{"compound": "BaAg2GeSeS3", "space_group": "Cm", "method": "r2SCAN and r2SCAN+rVV10", "remark": "has imaginary modes", "ε_inf": 6.35, "optical refractive index": 2.52, "birefringence δ": 0.252, "electronic zero-frequency reflectivity R(0)": 0.187, "α_e [Å³ per formula unit]": 29.3, "highest polar longitudinal optical phonon frequency [1/cm]": 410}
{"compound": "rubidium chromium sulfide (RbCr₅S₈)", "space_group": "#12", "method": "r2SCAN and HSE06", "ε_inf": 7.63, "ionic contribution to the dielectric constant": 4.44, "optical refractive index": 2.76, "birefringence δ": 0.331, "electronic zero-frequency reflectivity R(0)": 0.219, "α_e [Å³ per formula unit]": 43.6}
{"compound": "ZnNi4O5", "space_group": "Immm", "method": "DFT-HSE06", "ε_inf": 4.94, "optical refractive index": 2.22, "birefringence δ": 0.012, "electronic zero-frequency reflectivity R(0)": 0.144, "α_e [Å³ per formula unit]": 12.6}
{"compound": "gallium aluminum chromium oxide (Ga₂AlCrO₆)", "space_group": "#146", "method": "r2SCAN+U and HSE06", "ε_inf": 3.94, "ionic contribution to the dielectric constant": 8.12, "optical refractive index": 1.99, "birefringence δ": 0.025, "electronic zero-frequency reflectivity R(0)": 0.109, "α_e [Å³ per formula unit]": 11.1}
{"compound": "yttrium rhenium oxide (Y₃ReO₇)", "space_group": "#20", "method": "r2SCAN and HSE06", "ε_inf": 4.34, "ionic contribution to the dielectric constant": 15.4, "optical refractive index": 2.08, "birefringence δ": 0.023, "electronic zero-frequency reflectivity R(0)": 0.123, "α_e [Å³ per formula unit]": 18.2}
{"compound": "K₂FeF₅·H₂O", "space_group": "#15", "method": "DFT-HSE06", "ε_inf": 2.05, "optical refractive index": 1.43, "birefringence δ": 0.030, "electronic zero-frequency reflectivity R(0)": 0.032, "α_e [Å³ per formula unit]": 9.25}
{"compound": "Sr3Ga2O6", "space_group": "I4/mmm", "method": "DFT-r2SCAN", "ε_inf": 3.80, "ionic contribution to the dielectric constant": 11.5, "optical refractive index": 1.95, "birefringence δ": 0.079, "electronic zero-frequency reflectivity R(0)": 0.103, "α_e [Å³ per formula unit]": 17.2}
{"compound": "Bi2 Cl3 Fe1 O7 Se2", "space_group": "#11", "method": "DFT-HSE06", "ε_inf": 4.66, "optical refractive index": 2.16, "birefringence δ": 0.097, "electronic zero-frequency reflectivity R(0)": 0.135, "α_e [Å³ per formula unit]": 32.7}
{"compound": "silver lanthanum double tungstate", "space_group": "#2", "method": "DFT-r2SCAN", "ε_inf": 4.60, "optical refractive index": 2.14, "birefringence δ": 0.197, "electronic zero-frequency reflectivity R(0)": 0.132, "α_e [Å³ per formula unit]": 21.6, "highest polar longitudinal optical phonon frequency [1/cm]": 917}
{"compound": "Ba4Bi2O", "space_group": "I4mm", "method": "r2SCAN and r2SCAN+rVV10", "ε_inf": 8.85, "ionic contribution to the dielectric constant": 13.5, "optical refractive index": 2.97, "birefringence δ": 0.108, "electronic zero-frequency reflectivity R(0)": 0.247, "α_e [Å³ per formula unit]": 44.8}
{"compound": "GeSb4S7", "space_group": "P21/m", "method": "DFT-HSE06", "ε_inf": 10.3, "optical refractive index": 3.21, "birefringence δ": 0.843, "electronic zero-frequency reflectivity R(0)": 0.276, "α_e [Å³ per formula unit]": 52.7}
{"compound": "lutetium molybdenum oxide (Lu₂MoO₆)", "space_group": "#15", "method": "DFT-HSE06", "ε_inf": 4.24, "optical refractive index": 2.06, "birefringence δ": 0.076, "electronic zero-frequency reflectivity R(0)": 0.120, "α_e [Å³ per formula unit]": 13.6}
{"compound": "O9 P2 Te2", "space_group": "#9", "method": "DFT-HSE06", "ε_inf": 3.52, "optical refractive index": 1.88, "birefringence δ": 0.103, "electronic zero-frequency reflectivity R(0)": 0.093, "α_e [Å³ per formula unit]": 18.7, "expt.": "size of the birefringence = 0.1061 (at 1013.98 nm, from measured refractive indices)"}
{"compound": "Cu3 O8 Pb2 Sr2 Y1", "space_group": "#53", "method": "DFT-HSE06", "ε_inf": 5.39, "optical refractive index": 2.32, "birefringence δ": 0.099, "electronic zero-frequency reflectivity R(0)": 0.158, "α_e [Å³ per formula unit]": 32.5}
{"compound": "Ge1 P4 Si2", "space_group": "#111", "method": "DFT-HSE06", "ε_inf": 11.7, "optical refractive index": 3.42, "birefringence δ": 0.110, "electronic zero-frequency reflectivity R(0)": 0.300, "α_e [Å³ per formula unit]": 25.2}
{"compound": "barium platinum fluoride (Ba₂PtF₆)", "space_group": "#64", "method": "DFT-r2SCAN", "ε_inf": 2.51, "ionic contribution to the dielectric constant": 4.65, "optical refractive index": 1.59, "birefringence δ": 0.007, "electronic zero-frequency reflectivity R(0)": 0.051, "α_e [Å³ per formula unit]": 13.3}
{"compound": "AgGaTe2", "space_group": "P21/c", "method": "r2SCAN and r2SCAN+rVV10", "ε_inf": 10.2, "ionic contribution to the dielectric constant": 2.49, "optical refractive index": 3.19, "birefringence δ": 0.311, "electronic zero-frequency reflectivity R(0)": 0.273, "α_e [Å³ per formula unit]": 21.1, "expt.": "AgGaTe2 (I-42d): electronic permittivity = 11.86 (in the basal plane, 300 K), refractive index = 3 (infrared refractive index), size of the birefringence = 0.017 (at 15000 nm)"}
{"compound": "O12 Te3 W1", "space_group": "#3", "method": "DFT-r2SCAN", "ε_inf": 4.06, "ionic contribution to the dielectric constant": 6.35, "optical refractive index": 2.01, "birefringence δ": 0.198, "electronic zero-frequency reflectivity R(0)": 0.113, "α_e [Å³ per formula unit]": 25.6}
{"compound": "Cu2 La1 O2 S2 Y1", "space_group": "#99", "method": "DFT-r2SCAN", "ε_inf": 6.60, "ionic contribution to the dielectric constant": 14.5, "optical refractive index": 2.57, "birefringence δ": 0.219, "electronic zero-frequency reflectivity R(0)": 0.193, "α_e [Å³ per formula unit]": 19.9}
{"compound": "bismuth sesquioxide", "space_group": "#114", "method": "DFT-r2SCAN", "ε_inf": 5.71, "ionic contribution to the dielectric constant": 28.4, "optical refractive index": 2.39, "birefringence δ": 0.027, "electronic zero-frequency reflectivity R(0)": 0.168, "α_e [Å³ per formula unit]": 12.7, "expt.": "Bi2O3 (cubic): refractive index = 2.42 (at 589 nm)"}
{"compound": "Y2MnSnO6", "space_group": "R3", "method": "DFT-HSE06", "ε_inf": 3.86, "optical refractive index": 1.96, "birefringence δ": 0.044, "electronic zero-frequency reflectivity R(0)": 0.106, "α_e [Å³ per formula unit]": 15.3}
{"compound": "SrCu(SeO3)2", "space_group": "C2/c", "method": "DFT-HSE06", "ε_inf": 3.20, "optical refractive index": 1.79, "birefringence δ": 0.216, "electronic zero-frequency reflectivity R(0)": 0.080, "α_e [Å³ per formula unit]": 15.5}
{"compound": "B6 Mg4 O12 Se1", "space_group": "#217", "method": "DFT-r2SCAN", "ε_inf": 2.92, "ionic contribution to the dielectric constant": 5.24, "optical refractive index": 1.71, "birefringence δ": 0.000, "electronic zero-frequency reflectivity R(0)": 0.069, "α_e [Å³ per formula unit]": 21.5}
{"compound": "calcium bismuth oxide (Ca₂Bi₂O₅)", "space_group": "#14", "method": "DFT-HSE06", "ε_inf": 4.66, "optical refractive index": 2.16, "birefringence δ": 0.279, "electronic zero-frequency reflectivity R(0)": 0.134, "α_e [Å³ per formula unit]": 18.6}